When HfNb2CN2 (I4mm) is calculated with r2SCAN, the a-axis lattice constant is 3.151 Å, the unit-cell edge length c is 13.65 Å, the mass per unit volume is 9.906 g/cm3, the mean nearest-neighbour distance is 2.198 Å and the shortest nearest-neighbor distance is 2.166 Å. When CuHgF5 (P-1) is calculated with PBEsol, the a-axis lattice constant is 3.792 Å, the b is 5.339 Å and the unit-cell edge length c is 5.476 Å. When Sb substituting for Sn in PdAuSn4 (P4/mmm) (1 in 16) is calculated with r2SCAN, the a-axis lattice constant is 4.666 Å, the unit-cell edge length c is 6.631 Å, the average distance from the dopant site to its 10 nearest neighbors is 3.148 Å and the relative change in volume per atom is 0.328 %. When the point defect Fe_Al in purple gold (AuAl2) (1 out of 16) is calculated with r2SCAN, the a-axis lattice constant is 6.007 Å, the average distance from the dopant site to its 4 nearest neighbors is 2.608 Å and the relative change in volume per atom is -0.222 %. When K3Au3As2 (R-3m) is calculated with HSE06, the a-axis lattice constant is 6.224 Å, the unit-cell edge length c is 20.37 Å, the mass per unit volume is 6.254 g/cm3, the mean nearest-neighbour distance is 2.866 Å and the Au–neighbour distance averaged over the 2 closest atoms is 2.504 Å. We ran PBEsol on FeCo3Al4 (P4/mmm) and found that its a-axis lattice constant is 2.825 Å and its unit-cell edge length c is 11.32 Å. When Zr6CoSn2 (P-62m) is calculated with r2SCAN, the a-axis lattice constant is 7.975 Å and the unit-cell edge length c is 3.498 Å. As measured, it has a = 7.973, c = 3.45 Å (polycrystal, powder X-ray diffraction). We ran PBEsol on CoNi8 (I4/mmm) and found that its a-axis lattice constant is 7.345 Å and its unit-cell edge length c is 3.463 Å. We ran r2SCAN on the point defect Cu_Ga in Mo2GaC MAX phase (P63/mmc) (1 out of 8) and found that its a-axis lattice constant is 3.045 Å, its unit-cell edge length c is 13.12 Å, its average distance from the dopant site to its 12 nearest neighbors is 2.898 Å and its relative change in volume per atom is -0.532 %. When Fe5GaP (P4/mmm) is calculated with PBEsol, the a-axis lattice constant is 3.626 Å and the unit-cell edge length c is 6.213 Å. When Ag2Au6Sn (Immm) is calculated with r2SCAN (remark: doubtful: the k-mesh, or the interpolation on it, may be too coarse), the a-axis lattice constant is 4.042 Å, the b is 8.913 Å and the unit-cell edge length c is 9.039 Å. When the point defect Al_Hg (next to 1 S, 1 Se and 2 Te) in ordered HgS0.25Se0.5Te0.25 (P1) (1 out of 16) is calculated with r2SCAN, the a-axis lattice constant is 4.404 Å, the b is 7.583 Å, the unit-cell edge length c is 7.602 Å, the average distance from the dopant site to its 4 nearest neighbors is 2.497 Å and the relative change in volume per atom is -0.407 %. When Nb4Mo5 (I4/mmm) is calculated with r2SCAN, the a-axis lattice constant is 9.649 Å, the unit-cell edge length c is 3.210 Å, the mass per unit volume is 9.461 g/cm3, the mean nearest-neighbour distance is 2.750 Å and the Nb–neighbour distance averaged over the 14 closest atoms is 2.985 Å. We ran HSE06 on ordered Cd0.5Hg0.5S (Pna21) and found that its a-axis lattice constant is 7.241 Å, its b is 8.354 Å, its unit-cell edge length c is 6.808 Å, its mass per unit volume is 6.083 g/cm3, its mean nearest-neighbour distance is 2.550 Å and its shortest nearest-neighbor distance is 2.546 Å. When InSnVBr6 (P312) is calculated with r2SCAN, the a-axis lattice constant is 7.112 Å and the unit-cell edge length c is 6.950 Å. When Ti5ZnAl2 (C2/m) is calculated with r2SCAN, the a-axis lattice constant is 5.660 Å, the b is 5.660 Å and the unit-cell edge length c is 8.496 Å.